HSE predicts that AuNi2In (I-4m2) has a computed electronic band gap of 0.00 eV. HSE predicts that TaVPd10 (C2/m) (fixed HfTaPd10 cell) has a computed electronic band gap of 0.00 eV. HSE predicts that RbAu3Se2 (P-3m1) has a computed electronic band gap of 2.55 eV. HSE gives TiS (P63/mmc) (+3% shear strain between [11-20] and [1-100]) a computed electronic band gap of 0.00 eV. HSE gives HfZrInAl (P4mm) (fixed HfTiInAl cell) a computed electronic band gap of 0.00 eV. HSE predicts that CrB-type niobium monoboride (+4.5% shear, axes [001] and [010]) has a computed electronic band gap of 0.00 eV. In the lab, unstrained NbB (B_f, Cmcm) shows a band gap of 0 eV (a metal, no gap). r2SCAN+rVV10 predicts that As4S3O (P1) (+1.5% (001) biaxial strain) has a computed electronic band gap of 0.36 eV. WC gives barium trisulfide (C2/m) a computed electronic band gap of 0.00 eV. Measurements on BaS3 (P-421m) find a band gap of 2.51 eV (nanostructure, diffuse reflectance). HSE gives TiVGe (I4/mmm) (+0.5% uniaxial strain along [100]) a computed electronic band gap of 0.00 eV. MS-B86bl gives Mg3Sc4Ta (P4/mmm) a computed electronic band gap of 0.00 eV. PBEsol+D3 predicts that CaBr3 (P-1) has a computed electronic band gap of 1.97 eV. SCAN predicts that ZnScAlSe3Te (P1) has a computed electronic band gap of 1.52 eV. HSE gives Cu2MgSiS4 (Pc) a computed electronic band gap of 3.19 eV. When Cu2MgSiS4 (Pmn21) is measured, the optical gap is 3.2 eV (at an unstated temperature, by diffuse reflectance). LAK predicts that Cd5MgS4Te2 (P3m1) has a computed electronic band gap of 0.52 eV. r²SCAN gives MoRu2Si (P4/mmm) a computed electronic band gap of 0.00 eV. HSE gives PdAu4Sn (C2/m) (+0.75% (010) biaxial strain) a computed electronic band gap of 0.00 eV.